{"compound": "La₃NbO₇", "space_group": "Pnma, orthorhombic", "system": "-1.2% isotropic strain within the (100) plane", "method": "r2SCAN meta-GGA", "cell length a [angstrom]": 7.836, "lattice parameter b [angstrom]": 11.04, "length of lattice vector c [angstrom]": 7.592, "theoretical density [g/cc]": 6.288, "mean NN distance [angstrom]": 2.146, "shortest O–neighbor distance in the first coordination shell [angstrom]": 1.939, "experiment": "La3NbO7 (Pnma): a = 7.747, b = 11.149, c = 7.611 Å (diffraction, on the paper's own axes)"}
{"compound": "CoGe2", "space_group": "P42/mnm", "method": "DFT-LDA", "electronic density of states near the Fermi level (within about 0.2 eV) [states/eV per atom]": 0.485}